Calculated properties

formula  symmetry  case  functional  theoretical widest gap in the density of states around E_F [eV]  theoretical HOMO-LUMO gap [eV]  experiment
Sr2SnO4  P42/ncm  V substituting for Sn, 1 in 4  r2SCAN+rVV10  1.578  0.781  undoped Sr2SnO4 (Cmce): optical gap 4.6 eV (roughly, at an unstated temperature, by optical absorption)
ordered Sr0.75Ca0.25S  P4/mmm, No. 123  -  DD-r2SCANH  4.276  4.276  -
Mg3BN3  P4/mmm  P substituting for N (6-fold site), 1 in 24  HSE06  0.679  0.679  -
InAl2BP4  R3m  -  r²SCAN  0.355  0.355  -
BaCuAsS4  I-4, No. 82  neutral S interstitial (S_i), 28-atom cell  r²SCAN  1.329  1.329  -
CsP2H3O6  P-1, No. 2  neutral O vacancy defect (VO) (site 3 of 6), 24-atom cell  HSE06  5.395  5.395  -
Zn7Se5Te2  R3m, No. 160  -  HSE06  1.511  1.511  -
BaV3O8  P21/m  La substituting for Ba, 1 in 4  r2SCAN+rVV10  1.486  0.000  -